DFT results

r2SCAN predicts that CaAgGa in Pnma has a resistivity at 300 K of a square wire 8 nm wide in r2SCAN, with any correction for spin-orbit coupling of 38.0 μΩ cm, a Drude lifetime of the electrons at 300 K in r2SCAN, with any correction for spin-orbit coupling of 10.7 fs, a phonon-limited resistivity at 77 K by Ziman's formula in r2SCAN, with any correction for spin-orbit coupling of 5.39 μΩ cm, a plasma energy in r2SCAN, with any correction for spin-orbit coupling of 4.05 eV, a rise of the phonon-limited resistivity with temperature at 300 K in r2SCAN, with any correction for spin-orbit coupling of 0.349 % per K and a ratio of the highest to the lowest resistivity by direction in r2SCAN, with any correction for spin-orbit coupling of 1.75. r2SCAN predicts that TaTi₂Ge₂(2 0 1) in P4/mbm has a surface energy of 2.02 J/m². r2SCAN+U gives V₆SnO₁₂ in R3̄ an energy of formation of -2.37 eV per atom. rev-vdW-DF2 predicts that GaPtBa₂ in R3m has an energy of formation of -0.65 eV per atom. r2SCAN+rVV10 predicts that Zn₂MgTe₃ in Cmc2₁ has a net moment of 0.00 μB per atom. r2SCAN gives AlCo₄Fe₃(1 0 0) in P4/mmm a surface energy of 2.65 J/m². r2SCAN gives LiCa3Sb in Cmcm a width of the hyperbolic range of photon energy of 0.00 eV, a chroma C* of 13, a lightness L* of 68.5, a redness a* of 8, a yellowness b* of 10 and a least plasma energy over polarisations of 2.22 eV. DD-RSH-CAM with spin-orbit coupling predicts that Al₃YO₆ in C2/c has a calculated excess of the least direct gap over the band gap by DD-RSH-CAM of 0.28 eV. r2SCAN gives CdHgMg₂S₄ in I4̄2m a volume of 24.1 Å³ per atom. r2SCAN predicts that tetrataenite (NiFe) has a volume of 11.1 Å³ per atom. Experiment gives it a volume of 11.49 Å³/atom (diffraction). r2SCAN gives Co₂FeMn(1 1 1) in P4/mmm a surface energy of 2.64 J/m². r2SCAN+U predicts that CoFe₃P₄O₁₆ in Pm has a bulk modulus of 61 GPa. r2SCAN predicts that Mn₅C₂ in C2/c has an energy of formation of 0.00 eV per atom. Boltzmann equation in r2SCAN, with In's mass set to 27 predicts that spinel ZnIn2O4 in Fd-3m (temperature: 300, mass of: In, mass: 27.0) has a mean lattice thermal conductivity at 300 K by the Boltzmann equation in r2SCAN, with one element's mass changed of 19.02 W/(m K), a lattice thermal conductivity in its best direction at 300 K by the Boltzmann equation in r2SCAN, with one element's mass changed of 19.02 W/(m K), a lattice thermal conductivity in its worst direction at 300 K by the Boltzmann equation in r2SCAN, with one element's mass changed of 19.02 W/(m K), a ratio of the best direction's lattice thermal conductivity to the worst's at 300 K by the Boltzmann equation in r2SCAN, with one element's mass changed of 1.00, a mean lattice thermal conductivity with one isotope of each element at 300 K by the Boltzmann equation in r2SCAN, with one element's mass changed of 19.28 W/(m K) and a mean width of the phonons, as a share of their frequency, at 300 K by the Boltzmann equation in r2SCAN, with one element's mass changed of 1.52 %. r2SCAN predicts that Sc₃SiTe₂ in C2/m has a contrast of the reflectance between polarisations at 633 nm of 2 points, a mean ε2 of the transitions between bands from 800 to 2500 nm of 5.3, a mean absorption of a small sphere in water from 700 to 1350 nm of 4.8 μm² per μm³ and a mean absorption of a small sphere in water from 400 to 700 nm of 14.3 μm² per μm³. r2SCAN predicts that RhSc₃O in Cmcm has a net moment of 0.00 μB per atom. r2SCANh gives SnZn₂S₄ in I4̄ a calculated least direct gap of 2.61 eV, a calculated band gap with spin-orbit coupling of 2.59 eV, a density of 4.01 g/cm³ and an energy above competing phases of 42 meV/atom. r2SCAN+rVV10 gives BiSc₃O in Pm3̄m a volume of 18.0 Å³ per atom. DD-r2SCANH with spin-orbit coupling predicts that tetragonal barium titanium oxide in P4mm has an excess of the least direct gap over the band gap by DD-r2SCANH of 0.41 eV. r2SCAN gives Hg₂Sr₃ in P4/mbm a shear modulus of 9 GPa and a Young's modulus of 23 GPa. HSEsol gives Ba₃SeO₆ in C2/m an energy of formation of -2.18 eV per atom. Boltzmann equation in r2SCAN gives ZrBiO₄ in P1̄ a share of the lattice thermal conductivity that is tunnelling between modes at 300 K by the Boltzmann equation in r2SCAN of 23.47 %, a ratio of the best direction's lattice thermal conductivity to the worst's at 300 K by the Boltzmann equation in r2SCAN of 1.19, a lattice thermal conductivity in its worst direction at 300 K by the Boltzmann equation in r2SCAN of 2.11 W/(m K), a mean width of the phonons, as a share of their frequency, at 300 K by the Boltzmann equation in r2SCAN of 3.16 % and a mean lattice thermal conductivity in r2SCAN at 300 K of 2.34 W/(m K). r2SCAN gives Al₂GeO₅ in Cmcm a bulk modulus of 217 GPa. r2SCAN predicts that Ca₃SbN in Pm3̄m has a lattice thermal conductivity in its best direction at 300 K by the Boltzmann equation in r2SCAN of 6.62 W/(m K).